Calculated properties

InYBa2Se5 [No. 36] by HSE06 -> calculated direct band gap 2.04 eV; vs lab value: band gap 2.31 eV (powder, diffuse reflectance)
ScMg2SbO6 [No. 146] by HSE06 -> calculated direct band gap 5.79 eV, calculated SOC-corrected band gap 5.71 eV
NeP2 [No. 164] by HSE06 -> calculated direct band gap 2.89 eV
wolframite TaInO4 by HSE06 -> calculated direct band gap 5.49 eV
Pr2O2Se [No. 164] by HSE06 (remark: 4f levels left out) -> calculated direct band gap 3.69 eV
Lu(SeO3)Cl [Pnma] by r²SCAN -> calculated direct band gap 5.01 eV
ordered Mg0.6Hg0.4Se [No. 44] by HSE06 -> calculated direct band gap 1.82 eV, calculated SOC-corrected band gap 1.73 eV
ScBiO4 [No. 13] by HSE06 -> calculated direct band gap 2.61 eV, calculated SOC-corrected band gap 2.63 eV